Calculated properties

r2SCAN run on CuAgGeS3 [Cm], -1.5% biaxial strain in the (001) plane finished: volume = 20.0 Å³/atom
r2SCAN+rVV10 run on Ba3Sr2CaPd3Ag3 [C2] finished: density of states within about 0.4 eV of the Fermi level = 0.481 states/eV per atom
LAK run on Bi6WO12 [R-3] (remark: doubtful: it includes the strain energy of another functional's geometry) finished: energy of formation = -1.64 eV/atom
r2SCAN run on WTi2Al3 [Amm2] finished: energy of formation = -0.27 eV/atom
PET-OMat-S (machine-learned potential) run on Fe2Au5Si [Pbam] (remark: not the ground state) finished: volume = 16.2 Å³/atom
PET-OMAD-S (machine-learned potential) run on NaLiNb2S4 [P-3m1] finished: lowest optical phonon at the zone centre (negative if imaginary) = 54.86 cm⁻¹
MACE-MPA-0 (machine-learned potential) run on Nb2TaVGe2 [Immm] finished: shear modulus (Hill average) = 63.89 GPa, Young's modulus (Hill average) = 170.9 GPa, Poisson's ratio (Hill average) = 0.338, longitudinal speed of sound in a polycrystal = 5.229 km/s, transverse speed of sound in a polycrystal = 2.590 km/s, elastic Debye temperature = 341.0 K
r2SCAN run on ordered Sc2S0.5Se2.5 [C2/m], +1.6% uniaxial strain along [100] finished: volume = 24.1 Å³/atom
rVV10 run on Zr6C3N [C2] finished: density of states within about 0.2 eV of the Fermi level = 0.476 states/eV per atom
HSE06 run on In2GaBP4 [Amm2] finished: volume = 20.2 Å³/atom
HSE06 run on LuPd3Au [P1], P1 order with 44% unlike pairs (remark: doubtful: it includes the strain energy of another functional's geometry) finished: energy of formation = -0.79 eV/atom
PET-OMat-S (machine-learned potential) run on Ge5C3 [P-43m] finished: volume = 14.7 Å³/atom
PET-OMAD-S (machine-learned potential) run on PbZn4S3Se2 [C2/m] (remark: without LO-TO splitting) finished: top optical phonon = 286 cm-1
PET-OMat-S+D3(BJ) (machine-learned potential) run on W2MoSe6 [P-6m2] finished: volume = 20.4 Å³/atom
r2SCAN+rVV10 run on C4H24Cl2N8NiO8S4 [P-1] (remark: doubtful) finished: hole mass (harmonic mean over directions) = 5.856 m_e
vdW-DF run on ordered NaMg0.5Hg0.5F3 [R3], R3 order with 100% unlike pairs finished: calculated band gap = 3.42 eV
PBEsol run on ordered Ta0.125Nb0.875 [I4/mmm] finished: density of states within about 0.2 eV of the Fermi level = 1.482 states/eV per atom, shear modulus (Hill average) = 35.08 GPa, Young's modulus (Hill average) = 99.03 GPa, elastic constant C11 = 230.4 GPa, elastic constant C12 = 186.2 GPa, elastic constant C13 = 143.0 GPa
PBEsol run on Cs2NiIClBr2 [Pm] finished: volume = 40.1 Å³/atom
r2SCAN run on PdPt2Sb2 [R-3m], -2% uniaxial strain along [11-20] finished: volume = 19.9 Å³/atom
PBEsol run on MgHg3Se2Te2 [Cmm2] finished: energy of formation = -0.38 eV/atom
PET-OMat-S (machine-learned potential) run on Sr2MgNbO6 [C2/m], -3% biaxial strain in the (001) plane finished: energy relative to the unstrained cell = 15.23 meV/atom, mean in-plane stress, positive in tension = -6.212 GPa
HSE06 run on Ru3CoNiSi5 [P4mm], at 8 GPa finished: calculated band gap = 0.00 eV
AM05 run on BaCoO2H [P4/mmm] finished: density of states within about 0.2 eV of the Fermi level = 0.621 states/eV per atom, spin polarisation near the Fermi level = -62.60 %, shear modulus (Hill average) = 80.06 GPa, Young's modulus (Hill average) = 199.5 GPa, elastic constant C11 = 223.5 GPa, elastic constant C12 = 109.7 GPa
SevenNet-l3i5 (machine-learned potential) run on Ti [Fd-3m] finished: volume = 17.7 Å³/atom; vs observed: Ti (P63/mmc): volume = 17.66 Å³/atom (diffraction)
MACE-MPA-0 (machine-learned potential) run on CuFeO2 [C2/m], +1.2% biaxial strain in the (001) plane (remark: doubtful) finished: volume = 12.0 Å³/atom; vs observed: unstrained CuFeO2 (R-3m): volume = 11.41 Å³/atom (diffraction)
r2SCAN+rVV10 run on C11H8BrN3O [P-1], at 2 GPa (remark: doubtful) finished: mean electron mass = 2.57 m_e
r2SCAN run on Ta8NbV5 [Pm], -2% uniaxial strain along [100] finished: lattice constant a = 6.815 Å, lattice constant b = 4.592 Å, lattice constant c = 7.907 Å, density = 13.00 g/cm³, mean distance to the nearest neighbour = 2.641 Å, shortest distance from Nb to its first shell of neighbours = 2.647 Å
HSE06+D3 run on Xe [Fmmm] finished: calculated band gap = 7.31 eV; vs observed: Xe (fcc, Fm-3m): band gap = 9.3 eV
LAK run on Pb5GeO8 [P-1] (remark: doubtful) finished: mean electron mass = 1.36 m_e
r2SCAN+D3(BJ) run on C2H2N4O12 [P21/c], +2.4% biaxial strain in the (010) plane, other dimensions held finished: energy relative to the unstrained cell = 0.834 meV/atom, mean in-plane stress, positive in tension = 0.447 GPa
MACE-MPA-0 (machine-learned potential) run on Ba2SnTe3 [C2/c] finished: energy of formation = -1.27 eV/atom
TASK run on BiPTe2S4 [P1], at 2 GPa (remark: doubtful: the cells may differ in a second way, such as a distortion that only some of them made, so their differences needn't come from the stated change) finished: calculated smallest direct gap = 1.845 eV